cubic RuCaO3 [Pm-3m] | PBE+rVV10L | total magnetic moment per atom: 0.39 μB per atom
CuAu-ordered GaAs0.5P0.5, (001) biaxial strain, ε = -1.5% | PBEsol | hole effective mass (harmonic mean over directions): 0.148 mₑ | total energy per atom referenced to zero strain: 4.149 meV per atom | mean in-plane stress (negative in compression): -2.024 GPa
YSiGeNbSe8 [I-4m2] | PBE | V/N: 26.5 Å³/atom
3R-NbSe2 [R3m] | GFN1-xTB (tight binding) | V/N: 17.6 Å³/atom; vs experimental value: volume = 21.62 Å³/atom (diffraction)